Calculated properties

When the (112̄0) facet of InGaN₂ [R3m, #160] (thickness t = 10.2 Å) is calculated with HSE06@PBE, the calculated energy band gap is 1.40 eV. As measured, In0.5Ga0.5N (alloy, wurtzite, P63mc) has a band gap of 1.75 eV (film, 295 K, optical absorption).

When the (100) surface of TiRuO4 [Cmmm] (6.4 Å film) is calculated with WC, the density of states within about 0.2 eV of the Fermi energy is 0.685 states/eV per atom.

We ran RPBE on AlSb (aluminum antimonide) and found that its calculated energy band gap is 1.18 eV. In experiments on it, the band gap is 1.62 eV (cubic, 298 K).

We ran LDA on GeSi2N4 [P21/m] and found that its calculated smallest direct gap is 3.854 eV.

When a F substitutional on O (F(O)) (next to 1 Zr) in Pb₂ZrTiO₆ (PZT 50/50) [P4mm, #99] (1 out of 24) is calculated with r²SCAN0, the calculated HOMO-LUMO gap is 1.472 eV.

When an Au substitutional on Ge (Au(Ge)) in GeSb₂Te₄ (GST124) [R3m, #160] (1 out of 4) is calculated with SCAN (remark: doubtful: it includes the strain energy of another functional's geometry), the substitution energy E_sub is 0.21 eV.

We ran LDA on the (110) surface of CoNiAl2 [P4/mmm] (4.1 Å film) and found that its magnetization M is 0.00 μB per atom.

When the (0001) facet of MgNi₄S₆ [R3̄, #148] (thickness t = 10.7 Å) is calculated with LDA, the density of states within about 0.2 eV of the Fermi energy is 0.744 states/eV per atom.

When In₃SbPAs [P3m1, #156] is calculated with PBE (remark: doubtful: the cell and its end members may not have kept one structure), the mixing energy relative to In₃P₂As and In₃Sb₂As in the P3m1 structure is 25.59 meV per atom.

When the (100) facet of Mg₂Ge₃O₈ [C2/m, #12] (thickness t = 9.7 Å) is calculated with rigid-ion Morse (force field), the surface energy γ is 0.94 J m⁻².

When SrMgC2O6 [Pmc21] is calculated with SevenNet-l3i5 (machine-learned potential), the ΔH_f is -2.10 eV per atom.

When ZnGa₂S₂Se₂ [Cmm2, #35] is calculated with LDA, the unit cell dimension a is 7.381 Å, the b-axis lattice constant is 7.519 Å and the c is 5.342 Å.

When a nanosheet of ZrSSe [P3m1, #156] (4-layer stack) is calculated with PBE+D3(BJ) (remark: doubtful), the EA is 5.32 eV.

We ran PBE on the (100) facet of YNi₂Ge₂ [I4/mmm, #139] (thickness t = 4.1 Å) and found that its work function Φ is 4.35 eV.

When the (110) surface of TiAu2 [I4/mmm] (4.8 Å film) is calculated with PBEsol, the work function Φ is 4.74 eV.

We ran vdW-DF-cx on a Hg substitutional on Cd (Hg(Cd)) in CdAl₂Se₄ (cadmium aluminum selenide) [I4₁/amd, #141] (1 out of 4) (remark: doubtful: it includes the strain energy of another functional's geometry) and found that its substitution energy E_sub is 0.81 eV.

We ran PBE+D3(BJ) on Mg₂SnGeO₆ [Cm, #8] (remark: doubtful: it includes the strain energy of another functional's geometry) and found that its mixing energy relative to MgGeO₃ and MgSnO₃ in the Cm structure is 6.526 meV per atom.

We ran PBE on a neutral Zn interstitial in MgCd2ZnS2O2 [Amm2] (32-atom cell) and found that its maximum displacement of a host atom from its unrelaxed position is 1.566 Å.

We ran HSE06 on ScCdInO₄ [R3m, #160] and found that its calculated largest spacing between adjacent energy levels near the Fermi level is 2.706 eV and its calculated HOMO-LUMO gap is 2.706 eV.

We ran LDA on the (001) surface of ScGe [Cmcm] (11.2 Å film) and found that its work function Φ is 3.66 eV.

We ran PBEsol on the (010) facet of TaNbP₂ [Pc, #7] (thickness t = 4.7 Å) and found that its average nearest-neighbor distance is 2.483 Å, its slab thickness between the outermost nuclei is 3.796 Å and its shortest interatomic distance is 2.443 Å.

We ran LDA on a neutral Ge vacancy (site 3 of 5) in Ge5SiN8 [Pm] (28-atom cell, from the pure elements) (remark: doubtful: it includes the strain energy of another functional's geometry) and found that its formation energy is 10.23 eV.

When CoNiSi4 [Fddd] is calculated with PBE, the unit cell dimension a is 7.621 Å, the b-axis lattice constant is 7.621 Å and the c is 10.73 Å.

We ran r2SCAN on Ni₄SnSi₃ [Pmm2, #25] and found that its atomic volume is 12.7 Å³/atom.